DFT results

Task: estimate the r2SCAN+D3(BJ) result for C6H4BCl3N2Se (space group C2/m, no. 12) (remark: doubtful).
Answer: hole mass (harmonic mean over directions) 2.423 m_e

Q: What does PET-OMat-S (machine-learned potential) give for Mn4Al (space group I4/m)?
A: The bulk modulus is 190 GPa.

Task: estimate the SevenNet-0 (machine-learned potential) result for Co1 Ta1 Ti2 (space group Ama2, no. 40).
Answer: lowest optical phonon at the zone centre (negative if imaginary) 74.68 cm⁻¹

Q: What does r²SCAN give for La1 Mn1 N1 Si1 (space group P4/nmm, no. 129) (-3.6% uniaxial deformation along [001])?
A: The density of states within about 0.2 eV of the Fermi level is 0.533 states/eV per atom, the spin polarisation near the Fermi level is -37.97 % and the largest spin moment on one atom is 2.458 μB.

Task: estimate the LDA result for I1 Ni1 O6 Rb1 (space group P312, no. 149).
Answer: mean electron effective mass 2.09 electron masses

Task: estimate the HSE result for hcp Li (space group P63/mmc).
Answer: elastic constant C13 4.38 GPa, elastic constant C33 30.44 GPa, elastic constant C44 3.64 GPa, Poisson's ratio (Hill average) 0.315, longitudinal speed of sound in a polycrystal 6.115 km/s and transverse speed of sound in a polycrystal 3.178 km/s
Experimentally, Li (Im-3m) has a longitudinal speed of sound of 6030 m/s, or 6.03 km/s. Experimentally, Li (bcc, Im-3m) has a Poisson's ratio of 0.36 (polycrystal, derived from measured elastic moduli). Experimentally, Li (phase not stated) has a transverse speed of sound of 2820 m/s (83 K).

Task: estimate the GGA-PBEsol result for Ti2TaNbNi2Ga10 (space group I4/mmm) (on the lattice of Ti2TaNbNi2Al10).
Answer: calculated band gap 0.00 eV

Q: What does r²SCAN give for Al4 Ni3 Rh1 (space group P4/mmm, no. 123)?
A: The density is 6.603 g/cm³, the mean distance to the nearest neighbour is 2.489 Å, the lattice constant a is 5.800 Å, the lattice constant c is 2.893 Å and the mean distance from the Rh site to its 8 nearest neighbours is 2.550 Å.

Task: estimate the MS2 result for half-Heusler TiPtGe (space group F-43m, no. 216) (+2.4% equibiaxial strain in (110)) (remark: doubtful).
Answer: mean electron effective mass 0.56 electron masses

Task: estimate the GGA-PBEsol result for Ca1 Cd2 O4 Sn1 (space group Aem2, no. 39) (remark: doubtful).
Answer: energy relative to the Pmm2 order -44.66 meV/atom

Q: What does rSCAN give for Ru (ruthenium) (space group Fm-3m, no. 225) (-0.5% equibiaxial strain in (111))?
A: The volume is 13.5 Å³ per atom.
In experiments on unstrained Ru (P63/mmc), the volume is 13.57 Å³/atom (diffraction).

Q: What does PET-OMat-S (machine-learned potential) give for YScFe2CGe2 (space group Cm)?
A: The shear modulus (Hill average) is 64.95 GPa, the Young's modulus (Hill average) is 164.7 GPa, the Poisson's ratio (Hill average) is 0.268, the longitudinal speed of sound in a polycrystal is 5.743 km/s, the transverse speed of sound in a polycrystal is 3.232 km/s and the elastic Debye temperature is 430.6 K.

Task: estimate the HSE result for CsKPdSe2 (space group Imm2).
Answer: calculated band gap 1.74 eV

Task: estimate the GGA-PBEsol result for GdBiSO2 (space group Cm).
Answer: net magnetic moment 1.40 μB per atom

Q: What does GGA-PBEsol give for Al2 Li1 Nb1 O6 (space group R3, no. 146)?
A: The elastic constant C13 is 79.13 GPa, the elastic constant C33 is 273.2 GPa, the elastic constant C44 is 73.72 GPa, the Poisson's ratio (Hill average) is 0.283, the longitudinal speed of sound in a polycrystal is 7.989 km/s and the transverse speed of sound in a polycrystal is 4.397 km/s.

Task: estimate the GGA-PBEsol result for Cs3 Se1 Ta1 Te3 (space group R3m, no. 160).
Answer: density 4.819 g/cm³, mean distance to the nearest neighbour 2.867 Å, lattice constant a 12.88 Å, lattice constant c 7.489 Å and mean distance from the Cs site to its 5 nearest neighbours 3.737 Å